Computed values

## ordered Ga₀.₂₅Al₀.₇₅As [R3m], biaxial ε∥ = -3%, (0001) plane
HSEsol results
calculated smallest direct gap: 2.273 eV
lab value: unstrained Ga0.25Al0.75As (alloy, F-43m): smallest direct gap = 2.42 eV (300 K, Schottky barrier photoresponse)

## C8H6N2O2Se4 [P-1], on the lattice of C8H6N2O2S4
EV93 results
calculated smallest direct gap: 0.645 eV

## alpha-PbO2-type SnO₂ [Pbcn], biaxial ε∥ = -3%, (100) plane
DSH results
calculated smallest direct gap: 4.247 eV
median energy of the optical transitions: 12.35 eV
lab value: SnO2 (Pbcn): band gap = 3.74 eV (film, optical transmission)

## SNF [P-42₁c], under 2 GPa
r²SCANh results
calculated smallest direct gap: 4.762 eV
median energy of the optical transitions: 9.909 eV

## ilmenite-type ZnSnO3 [R-3]
r2SCAN results
calculated smallest direct gap: 2.229 eV
lab value: optical gap = 3.7 eV (at an unstated temperature, by optical absorption)

## K₂TeI₆ [I4/m], same cell size and shape as K₂TeAt₆
DD-RSH-CAM results
calculated smallest direct gap: 3.173 eV

## C₄MnNO₅ [C2/c]
HSE06+D3(BJ) results
calculated smallest direct gap: 3.644 eV

## Sr2Bi2O2Se3 [C2/m], at 6 GPa
HSE06 results
calculated smallest direct gap: 1.668 eV

## stishovite (SiO2) [P42/mnm]
PBE0 results
calculated smallest direct gap: 8.530 eV
lab value: optical gap = 8.75 eV (single crystal, 290 K, optical absorption threshold)

## LaAgCs₂Cl₆ [Fm-3m]
WC results
calculated smallest direct gap: 3.803 eV

## MgHgS2 [Pmc21]
PBEsol results
calculated smallest direct gap: 1.194 eV

## Cu₂O [Pn-3m], applied [110]–[001] shear of +2.25%
MS2 results
calculated smallest direct gap: 0.617 eV
lab value: unstrained Cu2O (cuprite, Pn-3m): band gap = 2.2 eV

## CdZn₃Mg₄S₈ [C2]
HSE06 results
calculated smallest direct gap: 3.691 eV

## CaSr₂BaS₄ [Cmmm], biaxial ε∥ = -1%, (001) plane
PBE0 results
calculated smallest direct gap: 3.936 eV

## AuCuSr₄As₂ [P4/mmm]
HSE06 results
calculated smallest direct gap: 0.683 eV
hole mass (harmonic mean over directions): 0.123 m_e

## wurtz-stannite Cu₂MgSiSe₄, biaxial ε∥ = +3%, (010) plane
PBEsol results
calculated smallest direct gap: 0.695 eV

## Ti₇HfN₈O₄ [Imm2], same cell size and shape as HfZr₇N₈O₄
DD-PBE0 results
calculated smallest direct gap: 1.935 eV

## SnMgBr₆ [P312]
PBE0 results
calculated smallest direct gap: 2.371 eV

## K4Li2AlGaP4 [I222], +0.75% biaxial strain in the (001) plane
HSE06 results
calculated smallest direct gap: 2.604 eV
energy relative to the unstrained cell: 0.462 meV/atom
mean in-plane stress, positive in tension: 0.481 GPa

## Sr4Hf3O10 [I4/mmm], -0.5% biaxial strain in the (110) plane
HSE06 results
calculated smallest direct gap: 5.527 eV

## CHN [I4mm]
HSE06+D3(BJ) results
calculated smallest direct gap: 8.562 eV

## B₇N₄P₃ [I-4m2], +1% [100] uniaxial strain
mBJ results
calculated smallest direct gap: 1.635 eV

## stibnite-type Bi₂S₃
HSE06+D3(BJ) results
calculated smallest direct gap: 2.059 eV
lab value: Bi2S3 (Pnma): smallest direct gap = 1.7 eV (electrodeposited film)

## ordered Hg₀.₅Zn₀.₅Se [P6₃mc]
HSE06 results
calculated smallest direct gap: 0.471 eV